| Compound | Symmetry | System | Theory | Result | experiment |
|---|---|---|---|---|---|
| CdCl<sub>2</sub> | R-3m | - | HSE06 | theoretical E<sub>g</sub> 4.92 eV | band gap 6.4 eV (single crystal, near-normal-incidence reflectance) |
| CsTe<sub>2</sub>O<sub>6</sub> | R-3m | (0001)-oriented surface | r²SCAN | surface energy per unit area 0.69 J/m^2 | - |
| SrLu2O4 | Cmcm | - | r²SCAN | net spin moment 0.00 μB/atom | - |
| LiCaB9 | P4/mmm | - | r²SCAN | elastic shear modulus 94 GPa; Young's modulus 233 GPa | - |
| HfScO<sub>3</sub>F | P2<sub>1</sub>/c | - | r²SCAN | calculated density 7.01 g cm⁻³; energy relative to competing phases 2 meV atom⁻¹; energy of cohesion 7.24 eV/atom | - |
| RuTeSe | P2<sub>1</sub>3 | - | HSE06 | theoretical direct band gap 1.33 eV | - |
| Fr<sub>3</sub>SbTe<sub>3</sub> | R3m | atoms: as cut | G₀W₀@r²SCAN | theoretical G₀W₀ gap 2.56 eV | - |
| Bi<sub>2</sub>ZrSc | Pmma | - | r²SCAN+rVV10 | elastic shear modulus 42 GPa; Young's modulus 106 GPa | - |
| Zn<sub>5</sub>Li<sub>2</sub>As<sub>4</sub> | P-42m | - | r²SCAN | elastic shear modulus 39 GPa; Young's modulus 96 GPa | - |
| V<sub>14</sub>N<sub>15</sub> | P-6m2 | - | GGA-PBEsol | ΔH<sub>f</sub> -1.28 eV/atom | - |
| TiMoN2 | Pmmn | - | r²SCAN | elastic shear modulus 216 GPa; Young's modulus 532 GPa | - |
| CuZr<sub>2</sub>N | P6<sub>3</sub>/mmc | (11-20)-oriented surface | r²SCAN | work function 3.11 eV | - |
| GeSiTe<sub>3</sub> | P-31m | (10-12)-oriented surface | r²SCAN+rVV10 | work function 4.84 eV | - |
| TiSr<sub>2</sub>GeO<sub>6</sub> | P4/mmm | - | HSE06 | theoretical direct band gap 3.86 eV | - |
| Pt<sub>3</sub>Mg | R-3m | (01-12)-oriented surface | r²SCAN+rVV10 | surface energy per unit area 1.52 J/m^2 | - |
| Ba2VI6 | P21/c | - | r²SCAN+U+rVV10 | elastic shear modulus 10 GPa; Young's modulus 25 GPa | - |
| RuSi | Pnma | - | r²SCAN+rVV10 | net spin moment 0.00 μB/atom | - |
| SrIn2S4 | Pnma | - | r²SCAN+rVV10 | net spin moment 0.00 μB/atom | - |
| MgCuCsTe<sub>2</sub> | I-4m2 | - | r²SCAN | net spin moment 0.00 μB/atom | - |
| Ca5Pt2ICl | I4/mcm | (110) surface | r²SCAN | surface energy per unit area 0.60 J/m^2 | - |
| Sn<sub>9</sub>PtCs<sub>4</sub> | Cmme | - | r²SCAN+rVV10 | calculated density 4.88 g cm⁻³; energy relative to competing phases 49 meV atom⁻¹; energy of cohesion 3.21 eV/atom | - |
| GeSeS | P4<sub>2</sub>/nmc | - | r²SCAN+D4 | net spin moment 0.00 μB/atom | - |
| PtSnTe | Pca21 | - | r²SCAN | V/N 23.4 Å3/atom | - |
| MgPdIn | F-43m | - | GGA-PBEsol | elastic shear modulus 19 GPa; Young's modulus 52 GPa | - |